Simulation summary

Crystal & Space group & Case & experimental value & Method & Result \\
\hline
Al$_3$P$_2$As & Imm2 & +2.4% biaxial strain in the (001) plane & - & LDA & lowest optical phonon at the zone centre (negative if imaginary) 112.0 cm⁻¹; mean electronic relative permittivity 8.812 \\
rock-salt LaTe & Fm-3m & +0.75% biaxial strain in the (110) plane & unstrained LaTe (Fm-3m): volume 33.22 Å³/atom (diffraction) & r2SCAN & volume 34.5 Å³ per atom \\
AuScO$_2$ & P6$_3$/mmc & -1.5% biaxial strain in the (0001) plane & - & revPBE & volume 14.2 Å³ per atom \\
TiTaW$_2$ & P4/mmm & - & - & SevenNet-0 (machine-learned potential) & volume 16.5 Å³ per atom \\